Computed values

According to HSE06@PBE, InAl5P2As4 (Pmm2) has a theoretical minimum vertical band gap of 2.043 eV.
According to LDA+U, cuprite-type silver oxide has an average volume per atom of 16.6 A^3/atom. As measured, it has a volume of 17.98 Å³/atom (diffraction).
At the PBEsol level, MgZnW2O8 (P2) (uniaxial ε_[001] = +2.4%, ε⊥ = 0) shows a total energy per atom referenced to zero strain of 4.952 meV per atom and a uniaxial stress (tension positive) of 6.402 GPa.
According to r2SCAN0, Cu3TaTe3Se (R3m) (biaxially strained by -2.4% in the (10-10) plane) has a theoretical energy gap of 2.40 eV.
At the PBEsol level, Cu2CdSnO4 (C2/m) (biaxially strained by +1% in the (001) plane) shows an average volume per atom of 14.0 A^3/atom.
At the LDA level, demicheleite-(Br) (bismuth sulfobromide) shows a theoretical energy gap of 1.74 eV. As measured, it has a band gap of 1.95 eV (experimental value quoted from Springer Materials).
At the PBEsol level, monoclinic zirconia (P21/c) (remark: doubtful: it includes the strain energy of another functional's geometry) shows a formation enthalpy of -3.54 eV per atom. When it is measured, the formation enthalpy is -1097.5 kJ/mol (baddeleyite, 298.15 K).
According to r2SCAN, Ti7CN6 (R-3m) has an average volume per atom of 9.6 A^3/atom.